r2SCAN run on rock-salt LaS (Fm-3m) finished: heat of formation = -2.4 eV/atom [lab value: formation enthalpy -456 kJ/mol (298 K)]
r2SCAN run on CdNaKO₂ (C2/c, monoclinic) finished: heat of formation = -1.3 eV/atom
r2SCAN run on Ti₇Ga₂O₆ (C2/m, monoclinic) finished: heat of formation = -2.4 eV/atom
PBEsol run on Cu₃Ti₂ (P4/nmm, tetragonal) finished: heat of formation = -0.1 eV/atom [lab value: formation enthalpy -46.8 kJ/mol, or -0.09701 eV/atom (calorimetry)]
r2SCAN run on Al₄ZrC₄ (P3̄m1, trigonal) finished: heat of formation = -0.4 eV/atom
r2SCAN+rVV10 run on MgKBr₃ (P6₃/mmc, hexagonal) finished: heat of formation = -1.8 eV/atom
r2SCAN+U run on mcbirneyite (V₂Cu₃O₈) finished: heat of formation = -1.6 eV/atom
r2SCAN+rVV10 run on Zn₂HgSeS₂ (Cmc2₁, orthorhombic) finished: heat of formation = -0.7 eV/atom
r2SCAN+rVV10 run on ScSbS₄ (P1̄, triclinic) finished: heat of formation = -0.9 eV/atom
r2SCAN run on Au5Tl (P6/mmm) finished: heat of formation = 0.0 eV/atom
revTPSS run on damiaoite (In₂Pt) finished: heat of formation = -0.4 eV/atom
r2SCAN+U run on orthorhombic MnYbO₃ finished: heat of formation = -2.8 eV/atom